With optB88-vdW, we obtain for the (11-20) surface of HfZrN2 (P-6m2) (4.7 Å film) (remark: doubtful: it includes the strain energy of another functional's geometry) a surface energy of 2.78 J/m².
With HSE06@PBE, we obtain for vacancy-ordered double perovskite cesium hexachlorostannate(IV) (Fm-3m) a computed minimum direct band gap of 3.966 eV. Measurements on Cs2SnCl6 (Fm-3m) find an optical gap of 4.4 eV (cubic vacancy-ordered perovskite, powder, optical absorption).
Calculations on the (110) surface of β-Y2Si2O7 (C2/m) (16.1 Å film) with PET-OMat-S (machine-learned potential) yield a surface energy of 0.93 J/m².
With PBE, we obtain for a neutral Te antisite on the Pt site in PtNiTe2 (P-3m1) (calculated in a cell of 36 atoms) an average outward displacement of the defect's nearest neighbors of 0.138 Å and a max. displacement of host atoms of 0.183 Å.
Calculations on CoIrPt4Ni2Si8 (Cm) with PBE yield a mass per unit volume of 10.13 g/cm3, a mean nearest-neighbour distance of 2.371 Å, a cell parameter a of 10.83 Å, a lattice parameter b of 6.986 Å, a cell parameter along the c axis of 8.041 Å and a lattice angle β of the conventional cell of 132.2 deg.
Calculations on the (11-20) facet of RhCo (P-6m2) (thickness t = 7.9 Å) with PBEsol (remark: doubtful) yield an electronic density of states near the Fermi level (within about 0.2 eV) of 1.543 states/eV per atom.
With PBEsol, we obtain for HfTiSiGe (Pm) an electronic density of states near the Fermi level (within about 0.2 eV) of 0.333 states/eV per atom.
With PBEsol, we obtain for the (010) surface of Pd5PtGe3 (Amm2) (11.5 Å film) a surface energy of 1.54 J/m².
With PBEsol, we obtain for perovskite-type ScRh3B an electronic density of states near the Fermi level (within about 0.4 eV) of 0.511 states/eV per atom.
Calculations on Ga3AsSb2 (Imm2) with PBE+D3(BJ) (remark: doubtful: it includes the strain energy of another functional's geometry) yield a ΔHf of -0.15 eV/atom.
Calculations on a Se dopant on a S site (site 2 of 3) in WNbS3Te (P3m1) (1 out of 12) with PBE+D3(BJ) yield a cell parameter a of 3.275 Å, a cell parameter along the c axis of 12.68 Å, an average distance from the dopant site to its 3 nearest neighbors of 2.553 Å and a change in average atomic volume of 2.111 %.
Calculations on Al4PAs3 (Amm2) with GFN1-xTB (tight binding) yield a volume of 21.5 Å3/atom.
With PBEsol+D3(BJ), we obtain for InGa2Al2Sb5 (Cm) a computed ε(lowest unoccupied) − ε(highest occupied) of 0.000 eV.
With LDA, we obtain for the (0001) facet of α-elemental boron (R-3m) (thickness t = 4.2 Å) (remark: doubtful: it includes the strain energy of another functional's geometry) a surface energy of 4.11 J/m².
With PET-OMat-S (machine-learned potential), we obtain for In2GaAlSb4 (P-4m2) a bulk modulus of 41 GPa.
With PBEsol, we obtain for In2GaAl2As5 (Cm) a cell parameter a of 7.144 Å, a lattice parameter b of 4.126 Å and a cell parameter along the c axis of 17.03 Å.
With rVV10, we obtain for Ge4O2SeTe (Pm) a volume of 22.3 Å3/atom.
Calculations on a neutral C interstitial in TiPdGe (P31m) (27-atom cell, from the pure elements) with PBE (remark: doubtful: it includes the strain energy of another functional's geometry) yield a formation energy of 1.78 eV.
With PBE, we obtain for Li2AgSn (F-43m) a computed energy gap of 0.00 eV.
Calculations on a Pb dopant on a Pt site in CaF2-type PtGa2 (1 out of 8) with LDA (remark: doubtful: it includes the strain energy of another functional's geometry) yield a substitution energy of 2.19 eV.
Calculations on the (100) surface of tetragonal WO3 (P4/ncc) (5.3 Å film) with PBE yield a computed minimum direct band gap of 2.723 eV. In experiments on bulk WO3 (P21/c), the smallest direct gap is 3.5 eV (direct optical gap, photoelectrochemical).
Calculations on an atomically thin sheet of indium(II) telluride (InTe) (P63/mmc) (1-layer-thick film) with HSE06@PBE yield an electron affinity (EA) of 3.58 eV.
Calculations on the (110) facet of TaNbTc2 (Fm-3m) (thickness t = 4.5 Å) with LDA (VWN) (remark: doubtful: it includes the strain energy of another functional's geometry) yield a surface energy of 2.99 J/m².
Calculations on Hf2Zr2CN3 (P-6m2) with PBEsol yield a cell parameter a of 3.193 Å and a cell parameter along the c axis of 11.20 Å.